Computed values

## BaPd$_5$H$_6$ (space group P3m1, no. 156)
r2SCAN results
G: 27 GPa
elastic modulus (E): 75 GPa

## TlAgCdSe$_2$ (space group Pnma, no. 62)
r2SCAN+rVV10 results
G: 13 GPa
elastic modulus (E): 35 GPa

## HfZrPd (space group P4/nmm, no. 129)
r2SCAN results
G: 54 GPa
elastic modulus (E): 142 GPa

## ZrTi$_4$N$_5$ (space group R-3m, no. 166)
r2SCAN results
G: 182 GPa
elastic modulus (E): 449 GPa

## TaCoB (space group Pnma)
PBE results
G: 165 GPa
elastic modulus (E): 415 GPa

## GdPt$_2$Si$_2$ (space group P4/nmm, no. 129)
r2SCAN results
G: 45 GPa
elastic modulus (E): 124 GPa

## Pd$_4$Au$_5$Sn$_3$ (space group P4/mmm, no. 123), nonmagnetic calculation
r2SCAN results
G: 20 GPa
elastic modulus (E): 58 GPa

## LuScCo6B4 (space group P6/mmm)
r2SCAN results
G: 143.8 GPa
elastic modulus (E): 356 GPa

## MgSiN$_2$ (magnesium silicon nitride) (space group R-3m, no. 166)
r2SCAN results
G: 206 GPa
elastic modulus (E): 483 GPa
experiment: MgSiN2 (Pna21): shear modulus 113 GPa (powder), Young's modulus 281 GPa (powder)

## MgNiSiO$_4$ (space group Imma, no. 74)
r2SCAN+U results
G: 120 GPa
elastic modulus (E): 301 GPa

## Cr$_6$SiS (space group Pm-3, no. 200)
PBE results
G: 123 GPa
elastic modulus (E): 316 GPa

## ScOsZn (space group Cmcm, no. 63)
r2SCAN results
G: 60 GPa
elastic modulus (E): 161 GPa